Task: estimate the SevenNet-0 (machine-learned potential) result for orthorhombic cadmium zirconium oxide Cd₂ZrO₄ [Imma, orthorhombic].
Answer: Hill-averaged shear modulus G_H 34.51 GPa, polycrystalline Young's modulus (Hill) 94.31 GPa, Poisson's ratio ν_H in the Hill approximation 0.366, polycrystalline longitudinal sound velocity 5.189 km s⁻¹, transverse acoustic velocity v_T in polycrystalline form 2.383 km s⁻¹ and θ_D from elastic constants 325.4 K

Task: estimate the DFT (PBEsol) result for monoclinic ScK₂SbTe₃S [Pm, monoclinic] (+2.4% axial strain along [001] at fixed cross-section).
Answer: strain-induced change in total energy 2.740 meV/atom and uniaxial tensile stress (negative in compression) 1.153 GPa

Task: estimate the DFT (r2SCAN) result for rhombohedral CrSiTe₃ [R3̄, rhombohedral] (remark: doubtful: it includes the strain energy of another functional's geometry).
Answer: enthalpy of formation -0.33 eV atom⁻¹

Q: What does DFT-LDA give for tetragonal FeAu intermetallic [P4/nmm, tetragonal]?
A: The magnetic moment per atom is 1.29 μB/atom.

Q: What does DFT-LDA give for B19 VPt [Pmma]?
A: The enthalpy of formation is -0.57 eV atom⁻¹.

Task: estimate the hybrid DFT (HSE06) result for BaSrAu2Si4P6 [Pm].
Answer: enthalpy of formation -0.51 eV atom⁻¹

Q: What does hybrid DFT (HSE06) give for cubic calcium lead fluoride CaPbF₆ [Fm3̄m, cubic] (under an applied pressure of 6 GPa) (remark: doubtful: the k-points may have missed a band edge, or a crossing of bands)?
A: The calculated band gap E_g is 6.51 eV.

Task: estimate the DFT (PBEsol) result for tetragonal Pb₄GeTe₅ [I4/mmm, tetragonal] (remark: doubtful).
Answer: average electronic part of the relative permittivity 36.09 and directionally averaged long-wavelength refractive index 6.008

Task: estimate the PET-OMat-S (machine-learned potential) result for Na2K2SSe [P4mm] (remark: without LO-TO splitting).
Answer: highest Γ-point phonon frequency 231 cm⁻¹

Task: estimate the optB86b-vdW result for rhombohedral SiSbSe₃ [R3̄, rhombohedral].
Answer: calculated band gap E_g 0.38 eV

Q: What does rMS-RPBEl give for orthorhombic Cu₂Au intermetallic [Immm, orthorhombic]?
A: The DOS near E_F (about ±0.2 eV) is 0.277 states/eV per atom and the mean Fermi velocity ⟨v_F⟩ is 9.871 10⁵ m/s.

Task: estimate the DFT (PBEsol) result for cubic chromium palladium platinum nitride Cr₆PdPtN₂ [Fm3̄m, cubic] (+6.75% shear, axes [001] and [110]) (remark: doubtful: two programs disagree under PBEsol).
Answer: magnetic moment per atom 0.15 μB/atom

Task: estimate the DFT (PBEsol) result for kotulskite (PdTe) [P6₃/mmc, hexagonal] (-0.75% [0001] uniaxial strain).
Answer: calculated band gap E_g 0.00 eV
Experimentally, unstrained PdTe (P63/mmc) has a band gap of 0 eV (a metal, no gap).

Task: estimate the DFT (r2SCAN) result for MgGeP2 [I-42d] (+0.75% shear strain between [100] and [001]) (remark: without LO-TO splitting).
Answer: highest Γ-point phonon frequency 389 cm⁻¹

Task: estimate the HSE06+D3 result for alpha-O [C2/m, monoclinic] (under an applied pressure of 6 GPa).
Answer: average volume per atom 12.6 A^3/atom

Task: estimate the DFT (PBEsol) result for tetragonal AgPN₂ [I4̄2d, tetragonal].
Answer: lowest optical phonon frequency at Γ (imaginary shown as negative) 94.73 cm⁻¹, average electronic part of the relative permittivity 6.210, directionally averaged long-wavelength refractive index 2.492 and optical anisotropy Δn (n_e − n_o) -0.069

Q: What does rVV10 give for InSb3SSe5 [Cm]?
A: The enthalpy of formation is -0.33 eV atom⁻¹.

Q: What does SevenNet-l3i5 (machine-learned potential) give for trigonal Mo₂VSiC₄ [P3m1, trigonal] (remark: doubtful: it relaxed to a cell whose proportions differ from the given one's by over 8%)?
A: The enthalpy of formation is 0.23 eV atom⁻¹.

Task: estimate the GFN1-xTB (tight binding) result for rhombohedral Al₂In₅As₄P₃ [R3m, rhombohedral].
Answer: average volume per atom 25.2 A^3/atom

Q: What does DFT (r2SCAN) give for monoclinic scandium gallium silicide Sc₄Ga₃Si₅ [Cm, monoclinic] (remark: without LO-TO splitting)?
A: The highest Γ-point phonon frequency is 345 cm⁻¹.

Task: estimate the HISS+SOC result for cubic PoO₂ [Fm3̄m, cubic] ((001) plane strained biaxially by +2%) (remark: without LO-TO splitting).
Answer: highest Γ-point phonon frequency 491 cm⁻¹

Task: estimate the DFT (r2SCAN) result for wurtzite ZnS [P6₃mc, hexagonal] (+2.25% shear, axes [0001] and [112̄0]).
Answer: avg. NN distance r_NN 2.331 Å, min. S–1NN distance 2.331 Å and d_max from S to its first coordination shell 2.337 Å

Q: What does PBE0 give for double perovskite NbScBa₂O₆ (under an applied pressure of 8 GPa)?
A: The calculated smallest direct gap is 5.064 eV.

Q: What does optPBE-vdW give for CuAlO2 [Pna21]?
A: The enthalpy of formation is -2.12 eV atom⁻¹.